Simulation summary

r2SCANh gives H$_2$CuSeO$_5$ (P-1) (remark: doubtful) a calculated largest spacing between adjacent energy levels near the Fermi level of 2.773 eV.
DFT-HSE06 predicts that akermanite MgCa$_2$Si$_2$O$_7$ has a calculated largest spacing between adjacent energy levels near the Fermi level of 6.264 eV and a calculated energy of the lowest unoccupied state relative to the highest occupied state of 6.264 eV. Measurements on it find an optical gap of 7.0 eV (roughly, between 10 K and room temperature, from the excitation spectra of Eu²⁺).
DFT-HSE06 gives ZnAgPO$_4$ (I-4) a calculated largest spacing between adjacent energy levels near the Fermi level of 3.776 eV and a calculated energy of the lowest unoccupied state relative to the highest occupied state of 3.776 eV.
DFT (LDA) gives a neutral missing antimony atom (next to 1 Al, 1 Ga and 2 In) in AlGaInSb$_3$ (Cm) (36-atom supercell) a calculated largest spacing between adjacent energy levels near the Fermi level of 0.213 eV and a calculated energy of the lowest unoccupied state relative to the highest occupied state of 0.000 eV.
DFT-HSE06 predicts that substitutional silicon on the aluminum site in AlInY$_2$N$_4$ (Pm) (1 in every 4 substituted) has a calculated largest spacing between adjacent energy levels near the Fermi level of 1.532 eV and a calculated energy of the lowest unoccupied state relative to the highest occupied state of 0.000 eV.
DFT-HSE06 predicts that a neutral missing lead atom in CdPb$_2$Te$_3$ (Immm) (30-atom supercell) has a calculated largest spacing between adjacent energy levels near the Fermi level of 0.566 eV and a calculated energy of the lowest unoccupied state relative to the highest occupied state of 0.000 eV.
DFT-HSE06 gives substitutional arsenic on the tellurium site (site 1 of 2) in Pb$_8$Se$_5$Te$_3$ (C2/m) (1 in every 9 substituted) a calculated largest spacing between adjacent energy levels near the Fermi level of 0.734 eV and a calculated energy of the lowest unoccupied state relative to the highest occupied state of 0.000 eV.
evGW0@r2SCAN predicts that In$_2$S$_3$ (R-3c) has a calculated largest spacing between adjacent energy levels near the Fermi level of 1.305 eV and a calculated energy of the lowest unoccupied state relative to the highest occupied state of 1.305 eV. In the lab, In2S3 (I41/amd) shows a band gap of 2.12 eV (powder, optical characterisation).
DFT-PBEsol predicts that substitutional hydrogen on the oxygen site (site 2 of 5) in SnTiBa$_2$O$_6$ (Pmm2) (H doping level: 8.33%) has a calculated largest spacing between adjacent energy levels near the Fermi level of 1.818 eV and a calculated energy of the lowest unoccupied state relative to the highest occupied state of 0.000 eV.
HISS predicts that S substituting for Br (next to 2 Th) in a sheet of SrThBr6 (1 in 24) (remark: doubtful) has a calculated largest spacing between adjacent energy levels near the Fermi level of 2.406 eV.
HSE12s predicts that As substituting for Se in Sc2SSe2 (Immm) (10% As) (remark: doubtful: the cell isn't fully relaxed) has a calculated largest spacing between adjacent energy levels near the Fermi level of 0.509 eV, a calculated energy of the lowest unoccupied state relative to the highest occupied state of 0.509 eV, a total magnetization of the cell of 1 μ_B and a largest single-site spin moment (m$_{max}$) of 0.442 μ_B.
DFT-HSE06 predicts that a neutral missing zinc atom (site 2 of 4) in Zn$_4$Mg$_3$S$_7$ (Cm) (42-atom supercell) has a calculated largest spacing between adjacent energy levels near the Fermi level of 3.045 eV, a total magnetization of the cell of 2 μ_B and a largest single-site spin moment (m$_{max}$) of 0.326 μ_B.